First-principles data

According to BLYP, PbSnZnSe3 (space group I4mm) (remark: doubtful: the average over energy may be far from the value at the Fermi level itself, and can even change the other way) has an electronic density of states near the Fermi level (within about 0.2 eV) of 0.136 states/eV per atom.

At the LDA level, Ta2Sn2S7Se (space group P3m1) shows an electronic density of states near the Fermi level (within about 0.4 eV) of 0.297 states/eV per atom.

At the MACE-MPA-0 (machine-learned potential) level, Mg2TiPN4 (space group Fmm2) shows an atomic volume of 11.6 A^3/atom.

At the LDA level, CS2 (space group P-3m1) shows an electronic density of states near the Fermi level (within about 0.2 eV) of 0.366 states/eV per atom, an average Fermi velocity of 7.490 10⁵ m/s and an energy relative to the Pa-3 phase of 830.2 meV/atom.

According to r2SCAN, B20 PtAl (space group P213) (+1.5% uniaxial strain parallel to [110]) has an atomic volume of 14.6 A^3/atom.

According to r2SCAN, YCo (space group Cmcm) (-2% uniaxial strain along [100]) has an atomic volume of 20.0 A^3/atom.

According to SevenNet-l3i5 (machine-learned potential), Cu3PSe4 (space group Pmn21) (+3% uniaxial strain parallel to [100]) has an atomic volume of 21.1 A^3/atom. In the lab, unstrained Cu3PSe4 (Pmn21) shows a volume of 20.45 Å³/atom (diffraction).

At the LAK level, η-AuSn4 (space group Ccce) (starting from the Aba2 structure) shows an electronic density of states near the Fermi level (within about 0.2 eV) of 0.379 states/eV per atom.

At the optB88-vdW level, CsKNaYCl6 (space group F-43m) shows a conduction-band effective mass of 0.44 m_e.

According to r2SCAN, Ta2MnPd9 (space group P4/mmm) has a total magnetic moment per atom of 0.42 μB per atom.

According to r2SCAN, Lu2IrCo (space group P4/mmm) has an a-axis length of 4.696 angstrom, a lattice parameter c of 3.317 angstrom, a mass per unit volume of 13.65 g/cm³, an average nearest-neighbor distance of 2.875 angstrom, a d_min(Co–first shell) of 2.875 angstrom and a longest Co bond length in the first coordination shell of 2.875 angstrom.

At the r2SCAN level, Ti4RuRh (space group P4/mmm) shows a mass per unit volume of 7.181 g/cm³, an average nearest-neighbor distance of 2.663 angstrom, an a-axis length of 3.071 angstrom, a lattice parameter c of 9.699 angstrom and a mean distance between the ruthenium site and the 8 closest atoms of 2.648 angstrom.